Compound  Symmetry  System  expt.  Theory  Remark  Result
NiAu2  Cmcm, No. 63  -  -  LDA  doubtful: it includes the strain energy of another functional's geometry  energy per atom referenced to the I4/mmm atomic arrangement 37.32 meV/atom
gold (Au)  Fm-3m, No. 225  -  volume 16.88 Å³/atom (293 K, diffraction)  LDA  -  V/N 16.9 Å3/atom
ReW3S4Te4  Pm  -  -  SOGGA  doubtful: it includes the strain energy of another functional's geometry  E_form -0.36 eV atom⁻¹
YAl2BN4  P2/m, No. 10  -  -  SCAN  -  mh* (harmonic average over directions) 0.460 m0
YLuAu6  Pmm2, No. 25  uniaxial strain ε = +1.5% along [001]  -  PBEsol  -  DOS within ~0.2 eV of EF 0.326 states/eV per atom; strain energy Es 1.563 meV/atom; uniaxial stress σ (positive in tension) 1.839 GPa
HfFe5  F-43m, No. 216  -1% isotropic strain within the (001) plane  -  PBEsol  -  density 10.27 g/cc; mean nearest-neighbour distance 2.464 Å; minimum first-shell coordination distance d_min of Hf 2.753 Å; maximum first-shell bond length around hafnium 2.886 Å; lattice strain Δd/d0 of the (001) planes 0.925 %
RuCo3Ge3Si  R3, No. 146  -  -  optB86b-vdW  -  DOS within ~0.2 eV of EF 0.647 states/eV per atom; spin polarization near EF -40.05 %; highest spin moment of any atom 0.273 μB
CrRh2Se4  C2/m, No. 12  parallel (FM) spin order  -  PBEsol  -  unit cell dimension a 12.22 Å; length of lattice vector b 3.671 Å; length of lattice vector c 6.483 Å; density 7.617 g/cc; mean nearest-neighbour distance 2.469 Å
RbKH2I4  I422, No. 97  ordered I422 structure with 33% unlike-atom pairs  -  PBEsol  -  calculated bandgap 3.76 eV
Na4Co3IrTe8  R-3m, No. 166  lattice parameters set to Ag4Co3IrTe8 values  -  HSE06  -  calculated lowest direct bandgap 0.988 eV
HfRu2Cu  P4/mmm, No. 123  at p = 12 GPa  -  HSE06  doubtful  avg. Fermi velocity vF 7.189 10⁵ m/s
Hf3Te4  C2/m, No. 12  at p = 4.5 GPa  -  SevenNet-0 (machine-learned potential)  -  V/N 25.2 Å3/atom
Pb2CdSnTe4  P2/m, No. 10  -  -  PBEsol  -  V/N 31.1 Å3/atom
Ag2HgSiSe2Te2  Pm  -  -  PET-MAD-S 1.6 (machine-learned potential)  -  V/N 28.6 Å3/atom
iron digermanide (FeGe2)  P42/mnm, No. 136  -  -  PBEsol  -  bulk modulus 131 GPa
VMoSi  Pnma, No. 62  -  -  PET-OMat-S (machine-learned potential)  -  shear modulus (VRH average) 88.36 GPa; VRH-averaged elastic modulus E 230.5 GPa; Poisson's ratio (Hill) 0.304; polycrystalline longitudinal sound velocity 6.827 km/s; polycrystalline shear wave velocity 3.619 km/s; Debye temperature ΘD from the average sound velocity 495.5 K
CSe2  Cmce  -  -  r2SCAN  -  photon energy at which the absorption coefficient reaches 10 μm⁻¹ 2.530 eV; reflectivity R(λ = 589 nm) 25.26 %; refractive index at 589 nm 3.021; imaginary part of the refractive index at 589 nm 0.001; refractive index at 193 nm 1.347; imaginary part of the refractive index at 193 nm 0.514
Mg5Pd4Pt  P4/mmm, No. 123  shear strain of +1.12% between the [100] and [001] directions  -  HSE06  doubtful  DOS within ~0.2 eV of EF 0.230 states/eV per atom
C12H16Cl2AgN4O8  P-1  -  -  r2SCAN+D3(BJ)  -  DOS within ~0.4 eV of EF 0.066 states/eV per atom
VWB4  Pmmm, No. 47  uniaxial strain ε = -2% along [100]  -  PBEsol  -  V/N 8.1 Å3/atom
Pb3ZnHg2Te6  Cmmm, No. 65  -  -  MACE-MPA-0 (machine-learned potential)  -  bulk modulus 35 GPa
CoNi2  C2/m  -  -  OFR2  -  magnetic moment 0.99 μB/atom
Hf3TiN2  Amm2  -1% biaxial strain in the (001) plane  -  r2SCAN  -  unit cell dimension a 3.161 Å; length of lattice vector b 7.439 Å; length of lattice vector c 7.315 Å; density 11.80 g/cc; mean nearest-neighbour distance 2.157 Å; minimum first-shell coordination distance d_min of Ti 2.104 Å
LuScTl2Se4  P2/m, No. 10  -  -  HSE06  -  calculated bandgap 1.23 eV